Mn2SrAs2 (P-3m1, No. 164) by r2SCAN+rVV10 => Mn spin magnetic moment ms 4.05 μB [measured: ordered moment 3.6 μB (trigonal CaAl2Si2-type, for Mn, neutron diffraction)]
schreibersite (triiron phosphide) by PBEsol => Fe spin magnetic moment ms 2.05 μB [measured: ordered moment 1.25 μB (Fe3P type, for Fe, Fe(III) site, neutron diffraction)]
CuCrO2 (copper(I) chromite) (R-3m, No. 166) by r2SCAN+D3, Reuss's bound, as under hydrostatic pressure => compression modulus 160 GPa [measured: bulk modulus 156 GPa (delafossite, powder, 298 K, 3rd-order Birch-Murnaghan fit, high-pressure XRD)]
PtGd (Pnma, No. 62) by r²SCAN => E_form -1.3 eV per atom [measured: formation enthalpy -218.6 kJ/mol (powder, direct synthesis calorimetry)]
antifluorite Mg2Ge (Fm-3m) by revPBE => shear modulus of a randomly oriented polycrystal 41.0 GPa, orientation-averaged Young's modulus 95.5 GPa, isotropic Poisson ratio ν 0.165, elastic tensor component C11 104 GPa, elastic tensor component C12 19.2 GPa, elastic tensor component C13 19.2 GPa [measured: shear modulus 46.8 GPa (Voigt average from measured stiffnesses), C11 117.9 GPa (sound velocities), C12 23 GPa (single crystal, 298 K, adiabatic)]
GaTb4SbS9 (Aea2, No. 41) by revPBE+D3 => E_form -1.7 eV per atom
inverse spinel ferrous orthotitanate (Imma, No. 74) by rev-vdW-DF2 => volume per atom 11 Å3/atom [measured: Fe2TiO4 (Fd-3m): volume 11.14 Å³/atom (diffraction)]
tetragonal calcium wolframate by r2SCAN+D4 (remark: the highest of several in any direction) => νLO(Γ) 904 1/cm
HgTe (mercury(II) telluride) (F-43m, No. 216) by BLYP => cell length a 6.834 angstrom [measured: a = 6.47 Å (diffraction)]
chalcopyrite cadmium tin diarsenide (I-42d, No. 122) by HSE06 => volume per atom 28 Å3/atom
FeSi-type chromium monosilicide by AM05 => net magnetic moment μ 0.0 μ_B/atom
anatase (titanium(IV) oxide) by revPBE+D3 (remark: without LO-TO splitting) => highest phonon wavenumber at q = 0 (without LO–TO splitting) 612 1/cm [measured: highest zone-centre phonon 639 cm⁻¹ (anatase, powder, Raman)]
B2 RuAl (Pm-3m) by optB88-vdW => E_form -0.6 eV per atom [measured: formation enthalpy -120 kJ/mol]
hexagonal pentatitanium trisilicide by r2SCAN-L => volume per atom 15 Å3/atom [measured: volume 15.57 Å³/atom (diffraction)]
VAgCs2S4 (Fddd, No. 70) by r2SCAN-L => volume per atom 31 Å3/atom [measured: volume 30.87 Å³/atom (diffraction)]
L12 Pd3Fe (Pm-3m, No. 221) by revPBE+D3 => volume per atom 14 Å3/atom
akimotoite (MgSiO3) (R-3) by revPBE+D3 => volume per atom 9 Å3/atom [measured: volume 8.75 Å³/atom (diffraction)]
D03-ordered triiron aluminide by rev-vdW-DF2 => Fe spin magnetic moment ms 2.38 μB [measured: ordered moment 2.18 μB (DO3, for Fe, 300 K, Fe_II site, spin moment, corrected to perfect atomic order)]
CdSb-type zinc monoantimonide by revPBE => calculated energy gap 0.0 eV [measured: band gap 0.5 eV (298 K)]
Al2SiO6H2 (Pnma, No. 62) by rev-vdW-DF2 => shear modulus of a randomly oriented polycrystal 102 GPa, orientation-averaged Young's modulus 251 GPa, isotropic Poisson ratio ν 0.228, elastic tensor component C11 330 GPa, elastic tensor component C12 78.6 GPa, elastic tensor component C13 119 GPa
zinc-blende GaN (F-43m) by PBE+D3 => frequency of the highest optical mode at Γ with LO–TO splitting 709 1/cm, νLO(Γ) 709 1/cm [measured: zone-centre LO phonon 730 cm⁻¹ (zincblende, 300 K, Raman scattering)]
LaOBr (lanthanum oxide bromide) (P4/nmm, No. 129) by B3LYP (remark: it relaxed far from the starting structure) => calculated energy gap 6.1 eV [measured: optical gap 5.35 eV (powder, diffuse reflectance edge)]
monoclinic HfO2 (P21/c) by r2SCANh => cell length a 5.109 angstrom, unit cell dimension b 5.172 angstrom, cell parameter along the c axis 5.286 angstrom, lattice angle β 99.44 deg [measured: a = 5.116, b = 5.172, c = 5.295 Å (on the paper's own axes)]
kagome metal Bi5Ti3Cs by HSE06+D3 => cell length a 5.668 angstrom, cell parameter along the c axis 8.954 angstrom
chalcopyrite copper gallium ditelluride (I-42d, No. 122) by revPBE => cell length a 6.151 angstrom, cell parameter along the c axis 12.278 angstrom [measured: a = 6.013, c = 11.93 Å (chalcopyrite, 298 K)]
V6O13 (hexavanadium tridecaoxide) (C2/m, No. 12) by PBEsol => volume per atom 11 Å3/atom [measured: volume 11.49 Å³/atom (diffraction)]
NaI (sodium iodide) (Fm-3m, No. 225) by r²SCAN => calculated minimum direct energy gap 4.45 eV [measured: band gap 5.9 eV]
Hg3AsS4Cl (P63mc), on the r2SCAN structure by QSGW with the vertex => calculated energy gap 2.8 eV [measured: band gap 2.41 eV (optical absorption)]
Nb5Si3 (pentaniobium trisilicide) (I4/mcm, No. 140), single point on the r2SCAN geometry by RPA => cohesive energy per atom 6.71 eV per atom
CoP3 (cobalt triphosphide) (Im-3, No. 204) by vdW-DF-cx => volume per atom 14 Å3/atom [measured: volume 14.33 Å³/atom (diffraction)]
B2 caesium iodide by r2SCAN+D4 => compression modulus 13 GPa [measured: bulk modulus 12.2 GPa]
Ca2Ge (dicalcium germanide) (Pnma, No. 62) by optB88-vdW => cell length a 7.576 angstrom, unit cell dimension b 4.817 angstrom, cell parameter along the c axis 8.970 angstrom [measured: a = 7.734, b = 4.834, c = 9.069 Å (diffraction, on the paper's own axes)]